compound  functional  volume [A^3/atom]  observed
zircon-type VLuO4  AM05  13  volume = 12.80 Å³/atom (298 K, diffraction)